DFT results

Calculations on Ti$_3$ZrSi$_4$ [Cm] (-2% uniaxial strain along [100]) with MACE-MPA-0 (machine-learned potential) (remark: without LO-TO splitting) yield a highest phonon wavenumber at q = 0 (without LO–TO splitting) of 418 cm⁻¹.
With DFT-HSE06, we obtain for Au3Cu [Pm-3m] (+2% biaxial strain in the (110) plane, other dimensions held) (remark: without LO-TO splitting) a highest phonon wavenumber at q = 0 (without LO–TO splitting) of 141 cm⁻¹.
Calculations on Cu$_2$SiSe$_3$ [Imm2] (at 0.5 GPa) with DFT-PBEsol (remark: without LO-TO splitting) yield a highest phonon wavenumber at q = 0 (without LO–TO splitting) of 417 cm⁻¹.
With HSEsol, we obtain for CdSrBaAs$_2$ [Cmc2$_1$] (-3% biaxial strain in the (001) plane) (remark: without LO-TO splitting) a highest phonon wavenumber at q = 0 (without LO–TO splitting) of 202 cm⁻¹.
With DFT-PBEsol, we obtain for W$_5$Nb [P$\bar{3}$m1] (remark: without LO-TO splitting) a highest phonon wavenumber at q = 0 (without LO–TO splitting) of 258 cm⁻¹.
With DFT-HSE06, we obtain for Al5AsSb4 [R3m] (at 3 GPa) (remark: without LO-TO splitting) a highest phonon wavenumber at q = 0 (without LO–TO splitting) of 380 cm⁻¹.
Calculations on Ca3Cu2Zn2P4 [P-3m1] (-4.5% uniaxial strain along [0001]) with DFT-r2SCAN (remark: without LO-TO splitting) yield a highest phonon wavenumber at q = 0 (without LO–TO splitting) of 335 cm⁻¹.
Calculations on EuOH [R-3m] (-4.5% biaxial strain in the (0001) plane) with PET-OMat-S (machine-learned potential) (remark: without LO-TO splitting) yield a highest phonon wavenumber at q = 0 (without LO–TO splitting) of 896 cm⁻¹.
Calculations on CdI2-type SiS$_2$ (+1% uniaxial strain along [11-20], other dimensions held) with HSE06+D3 (remark: without LO-TO splitting) yield a highest phonon wavenumber at q = 0 (without LO–TO splitting) of 590 cm⁻¹. Experiment gives unstrained SiS2 (bulk chain structure of edge-sharing tetrahedra, Ibam) a highest zone-centre phonon of 630 cm⁻¹ (Raman).
Calculations on TiZr$_2$Te$_6$ [P$\bar{3}$m1] with rVV10 (remark: without LO-TO splitting) yield a highest phonon wavenumber at q = 0 (without LO–TO splitting) of 234 cm⁻¹.
With DFT-PBEsol, we obtain for ZnCd$_2$CaTe$_4$ [R3m] (remark: without LO-TO splitting) a highest phonon wavenumber at q = 0 (without LO–TO splitting) of 223 cm⁻¹.
With MACE-MPA-0 (machine-learned potential), we obtain for Mo$_2$W [P$\bar{1}$] (remark: without LO-TO splitting) a highest phonon wavenumber at q = 0 (without LO–TO splitting) of 240 cm⁻¹.
Calculations on InRh$_2$Mg [Fm$\bar{3}$m] with SG4 (remark: without LO-TO splitting) yield a highest phonon wavenumber at q = 0 (without LO–TO splitting) of 290 cm⁻¹.
With PET-OMat-S+D3(BJ) (machine-learned potential), we obtain for Al$_2$S$_2$IBr [Cm] (+2.4% shear strain between [010] and [100]) (remark: without LO-TO splitting) a highest phonon wavenumber at q = 0 (without LO–TO splitting) of 481 cm⁻¹.
With PET-MAD-S 1.6 (machine-learned potential), we obtain for Cu$_2$SiS$_2$Se [Imm2] (remark: without LO-TO splitting) a highest phonon wavenumber at q = 0 (without LO–TO splitting) of 523 cm⁻¹.
With DFT (LDA), we obtain for FeMoV$_2$ [Fm$\bar{3}$m] (remark: without LO-TO splitting) a highest phonon wavenumber at q = 0 (without LO–TO splitting) of 273 cm⁻¹.
With PET-OMat-S (machine-learned potential), we obtain for NiCu$_2$Y$_6$Mg$_3$ [Cmmm] (+1% biaxial strain in the (010) plane) (remark: without LO-TO splitting) a highest phonon wavenumber at q = 0 (without LO–TO splitting) of 225 cm⁻¹.
With PET-MAD-S 1.6 (machine-learned potential), we obtain for Cu$_5$Si [P$\bar{6}$2m] (-1% uniaxial strain along [11-20]) (remark: without LO-TO splitting) a highest phonon wavenumber at q = 0 (without LO–TO splitting) of 293 cm⁻¹.
With DFT-HSE06, we obtain for Zn$_2$Ba$_3$P$_4$ [C2/m] (remark: without LO-TO splitting) a highest phonon wavenumber at q = 0 (without LO–TO splitting) of 428 cm⁻¹.
With DFT-PBEsol, we obtain for stannite-type HgCu$_2$SiTe$_4$ (remark: without LO-TO splitting) a highest phonon wavenumber at q = 0 (without LO–TO splitting) of 350 cm⁻¹.
With DFT-r2SCAN, we obtain for Zr2P2O [C2/m] (-2% biaxial strain in the (100) plane) (remark: without LO-TO splitting) a highest phonon wavenumber at q = 0 (without LO–TO splitting) of 599 cm⁻¹.
With HSE06+D3(BJ), we obtain for Pd$_3$SeS$_5$ [R3] (remark: without LO-TO splitting) a highest phonon wavenumber at q = 0 (without LO–TO splitting) of 343 cm⁻¹.
Calculations on ZnNiPt$_2$ [Cmmm] with PET-OMat-S (machine-learned potential) (remark: without LO-TO splitting) yield a highest phonon wavenumber at q = 0 (without LO–TO splitting) of 226 cm⁻¹.
Calculations on Bi$_2$Sc$_3$ [R$\bar{3}$m] with PET-OMAD-S (machine-learned potential) (remark: without LO-TO splitting) yield a highest phonon wavenumber at q = 0 (without LO–TO splitting) of 256 cm⁻¹.
With DFT-r2SCAN, we obtain for GaAl$_3$Fe$_2$ [C2] (+1% biaxial strain in the (001) plane) (remark: without LO-TO splitting) a highest phonon wavenumber at q = 0 (without LO–TO splitting) of 489 cm⁻¹.
With DFT-r2SCAN, we obtain for SnCa$_2$GeS$_4$ [P2/m] (remark: without LO-TO splitting) a highest phonon wavenumber at q = 0 (without LO–TO splitting) of 265 cm⁻¹.
With MACE-MPA-0 (machine-learned potential), we obtain for CuNiZr$_4$ [P4/mmm] (remark: without LO-TO splitting) a highest phonon wavenumber at q = 0 (without LO–TO splitting) of 195 cm⁻¹.
With r2SCAN+D3(BJ), we obtain for ZnSe (at 2 GPa) (remark: without LO-TO splitting) a highest phonon wavenumber at q = 0 (without LO–TO splitting) of 220 cm⁻¹. As measured, ZnSe (zinc blende, F-43m) at ambient pressure has a highest zone-centre phonon of 205 cm⁻¹ (powder, 300 K, Raman scattering).
With DFT-r2SCAN, we obtain for CdAs$_2$ [I4$_1$22] (+0.8% uniaxial strain along [001]) (remark: without LO-TO splitting) a highest phonon wavenumber at q = 0 (without LO–TO splitting) of 255 cm⁻¹.
Calculations on NiSrSeO$_6$ [P312] (at 4 GPa) with DFT (LDA) (remark: without LO-TO splitting) yield a highest phonon wavenumber at q = 0 (without LO–TO splitting) of 736 cm⁻¹.
Calculations on Bi$_4$Pt$_4$Ti$_2$Hf [I$\bar{4}$2m] with PET-MAD-S 1.6 (machine-learned potential) (remark: without LO-TO splitting) yield a highest phonon wavenumber at q = 0 (without LO–TO splitting) of 210 cm⁻¹.
Calculations on Ba3Sc4O9 [R-3] (+4.5% biaxial strain in the (11-20) plane, other dimensions held) with DFT-r2SCAN (remark: without LO-TO splitting) yield a highest phonon wavenumber at q = 0 (without LO–TO splitting) of 642 cm⁻¹.